Computed values

At the DD-r2SCANH level, YBiO2F2 (space group P-4m2) shows a calculated smallest direct gap of 5.164 eV and a median energy of the optical transitions of 9.294 eV.

At the rev-vdW-DF2 level, AuAlS2 (space group No. 84) shows a calculated smallest direct gap of 3.432 eV.

According to HSE06 hybrid DFT, BaAg2SiSe4 (space group No. 121) (biaxially strained by +0.5% in the (001) plane) has a calculated smallest direct gap of 1.957 eV, an energy relative to the unstrained cell of 0.290 meV/atom and a mean in-plane stress, positive in tension of 0.357 GPa.

At the HSE06+D3 level, bcc SF6 shows a calculated smallest direct gap of 9.319 eV.

At the DFT (PBEsol) level, ordered Ge0.25Si0.75 (space group No. 51) (uniaxial strain ∥ [100]: +2%, transverse dimensions constant) shows a calculated smallest direct gap of 0.280 eV.

According to AM05, ordered Cs0.5Rb0.5KAuSb (space group No. 6) has a calculated smallest direct gap of 1.077 eV.

At the DFT (PBEsol) level, LiScS2 (space group No. 141) shows a calculated smallest direct gap of 1.110 eV.

At the PBE0 level, ordered Mg0.25Zn0.75O (space group No. 65) (uniaxial strain ∥ [100]: -2.4%) shows a calculated smallest direct gap of 3.905 eV. In experiments on Mg0.25Zn0.75O (alloy, P63mc), the band gap is 3.83 eV (film, optical absorption).

At the PBE0 level, Ga7N2P2As3 (space group No. 160) (remark: doubtful: the k-points may have missed a band edge, or a crossing of bands) shows a calculated smallest direct gap of 0.458 eV.

At the B1WC level, BaYNO (space group P4/mmm) (remark: doubtful) shows a calculated smallest direct gap of 0.827 eV.

According to PBEsol+D3(BJ), SrLi2SiTe4 (space group No. 121) (biaxially strained by +1.6% in the (001) plane) has a calculated smallest direct gap of 0.330 eV.

According to HSE06 hybrid DFT, ordered Sn0.4Si0.6 (space group No. 44) (remark: doubtful) has a calculated smallest direct gap of 0.206 eV.